trigonal GeSi4C [P3m1, #156]
functional: BEEF-vdW
E_form: 0.37 eV atom⁻¹

NdAlH6 [R-3m]
functional: SevenNet-l3i5 (machine-learned potential)
remark: not the ground state
E_form: -0.28 eV atom⁻¹

tetragonal Ba2IrHgN [P4/mmm, #123]
functional: HSE06
E_form: -0.55 eV atom⁻¹

hexagonal AgCuIn [P-6m2, #187]
functional: PBEsol
E_form: 0.06 eV atom⁻¹

WZn6 [Fm-3m]
functional: HSE06
E_form: 0.05 eV atom⁻¹

orthorhombic ordered Cd0.6Hg0.4S [Imm2, #44]
functional: PBEsol
E_form: -0.44 eV atom⁻¹

trigonal Ge3S4Te2 [P-3m1, #164]
functional: optB88-vdW
remark: doubtful: it includes the strain energy of another functional's geometry
E_form: -0.23 eV atom⁻¹

triclinic Ba6FeCoC8 [P-1, #2]
functional: PET-OMat-S (machine-learned potential)
E_form: 0.03 eV atom⁻¹

Zn8Se3Te5 [P3m1]
functional: SevenNet-0 (machine-learned potential)
E_form: -0.56 eV atom⁻¹

trigonal Ti4FeAl2O [P-3m1, #164]
functional: LDA
remark: doubtful: it includes the strain energy of another functional's geometry
E_form: -0.99 eV atom⁻¹

CaNb2O6 [C2/m]
functional: MACE-MPA-0 (machine-learned potential)
E_form: -2.95 eV atom⁻¹
experiment: CaNb2O6 (Pbcn): formation enthalpy -2664 kJ/mol (powder, 298.15 K)

HgInAsSe [R3m]
functional: RPA@r²SCAN
E_form: -0.28 eV atom⁻¹

Cs5AgAs2 [R-3m]
functional: r2SCAN
E_form: -0.46 eV atom⁻¹

trigonal ordered Cd0.25Mg0.5Zn0.25S [P3m1, #156], P3m1 configuration, 30% heteroatomic pairs
functional: PBEsol
E_form: -1.06 eV atom⁻¹

orthorhombic Mo5V3 [Cmmm, #65]
functional: AM05
remark: doubtful: it includes the strain energy of another functional's geometry
E_form: -0.11 eV atom⁻¹

monoclinic Hf2TiSiO8 [P2/m, #10]
functional: r2SCAN
E_form: -3.41 eV atom⁻¹